Computed values

Task: estimate the PET-OMat-S+D3(BJ) (machine-learned potential) result for brucite H$_2$MgO$_2$ (P$\bar{3}$m1, #164) (under uniaxial strain of +1% in the [11$\bar{2}$0] direction).
Answer: V/N 8.0 Å^3/atom
As measured, unstrained H2MgO2 (P-3m1) has a volume of 8.15 Å³/atom (diffraction).

Q: What does LDA give for TiSiC2 (P3m1) (+1% uniaxial strain along [0001])?
A: The V/N is 11.3 Å^3/atom.

Q: What does PBEsol give for ordered Ge$_{0.5}$Si$_{0.5}$O$_2$ (Cmmm, #65)?
A: The V/N is 8.6 Å^3/atom.

Task: estimate the PBEsol result for ordered Mg$_{0.75}$Zn$_{0.25}$O (Pm$\bar{3}$m, #221) (-2% equibiaxial strain in (001)).
Answer: V/N 9.2 Å^3/atom

Task: estimate the PBEsol result for BaCd$_3$F$_8$ (Pm$\bar{3}$m, #221).
Answer: V/N 14.5 Å^3/atom

Q: What does LDA give for delta-TiCu (P4/mmm)?
A: The V/N is 13.1 Å^3/atom.
Experiment gives it a volume of 14.08 Å³/atom (diffraction).

Task: estimate the PET-OMAD-S (machine-learned potential) result for Ag$_2$CuIn (P$\bar{6}$m2, #187).
Answer: V/N 17.0 Å^3/atom

Task: estimate the SevenNet-0 (machine-learned potential) result for hieratite (potassium fluorosilicate).
Answer: V/N 15.7 Å^3/atom
When it is measured, the volume is 14.95 Å³/atom (298 K, diffraction).